At the MEAM (force field) level, tetragonal Fe2CoNi in P4/mmm, no. 123 shows a min. optical phonon freq. at Γ (imag. as negative) of 197.0 cm^-1.
At the WC level, monoclinic ZrNb7N8 in P2/m, no. 10 shows a cell volume per atom of 11 Å³/atom.
According to r2SCAN, Ta4AlC3 MAX phase (+1.2% (0001) biaxial strain) has a cell volume per atom of 13 Å³/atom. Experimentally, unstrained Ta4AlC3 (P63/mmc) has a volume of 12.64 Å³/atom (293 K, diffraction).
At the rev-vdW-DF2 level, monoclinic W2Hf2S3Te5 in Pm, no. 6 shows an average distance from the Hf site to its 6 nearest neighbors of 2.767 Å.